Q: What does HSEsol give for ordered Mg0.8Cd0.2S (I-4)?
A: The cell volume per atom is 23 Å3/atom.

Task: estimate the HSE06+D3 result for Cu2BI5 (P1) (no spin).
Answer: cell volume per atom 29 Å3/atom

Task: estimate the r²SCAN result for ScMg2Ni6B2P (R-3m).
Answer: cell volume per atom 12 Å3/atom

Q: What does r²SCAN give for lacunar spinel AlMo4S8 (F-43m)?
A: The cell volume per atom is 18 Å3/atom.
Measurements on it find a volume of 17.65 Å³/atom (diffraction).

Task: estimate the r2SCAN0 result for AcAlF6 (R-3m).
Answer: cell volume per atom 12 Å3/atom

Q: What does PBE give for ReAlSi (Fdd2)?
A: The cell volume per atom is 14 Å3/atom.

Q: What does PBE give for La3URu4 (I-43m)?
A: The cell volume per atom is 22 Å3/atom.

Q: What does r²SCAN give for PdO2 (Pnnm) (without spin polarization)?
A: The cell volume per atom is 10 Å3/atom.

Task: estimate the r²SCAN result for KNb3Se6 (P6322).
Answer: cell volume per atom 27 Å3/atom

Task: estimate the r2SCAN+U result for FeO2 (C2/m).
Answer: cell volume per atom 12 Å3/atom
Measurements on FeO2 (P1) find a volume of 14.21 Å³/atom (diffraction).

Q: What does r2SCAN+rVV10 give for Ac3BiSe3 (R3c)?
A: The cell volume per atom is 31 Å3/atom.

Q: What does r²SCAN give for TlLaOSe (P21/m)?
A: The cell volume per atom is 26 Å3/atom.

Q: What does r²SCAN give for Sc6NiSi3 (P63/m)?
A: The cell volume per atom is 20 Å3/atom.

Q: What does r2SCAN+D4 give for P-AuBr?
A: The cell volume per atom is 28 Å3/atom.
Measurements on it find a volume of 28.02 Å³/atom (diffraction).

Task: estimate the r²SCAN result for K2CO3 (C2/c).
Answer: cell volume per atom 20 Å3/atom
As measured, K2CO3 (P21/c) has a volume of 15.71 Å³/atom (diffraction).

Task: estimate the r²SCAN result for Bi2Be2O5 (C2).
Answer: cell volume per atom 13 Å3/atom